{"formula": "K4TlAgS4", "sg": "I222", "xc": "DFT-r2SCAN", "V/N [Å3/atom]": 29.3}
{"formula": "TiWO4", "sg": "P2/c", "xc": "DFT-r2SCAN", "V/N [Å3/atom]": 10.6}
{"formula": "sodium cuprate(III)", "sg": "C2/m", "xc": "r2SCAN+U", "V/N [Å3/atom]": 11.3, "lab value": "volume = 11.45 Å³/atom (diffraction)"}
{"formula": "Sc2WO5", "sg": "C2/m", "xc": "DFT-r2SCAN", "V/N [Å3/atom]": 11.6}
{"formula": "Cu2RuTe3", "sg": "Cm", "xc": "r2SCAN+rVV10", "V/N [Å3/atom]": 20.5}
{"formula": "CaFeScO4", "sg": "P2_1/m", "xc": "r2SCAN+U", "V/N [Å3/atom]": 11.2}
{"formula": "TlCu2Se2", "sg": "I4/mmm", "xc": "r2SCAN+rVV10", "V/N [Å3/atom]": 20.7}
{"formula": "Sb2As2Se3", "sg": "R-3m", "xc": "optB86b-vdW", "V/N [Å3/atom]": 25.2}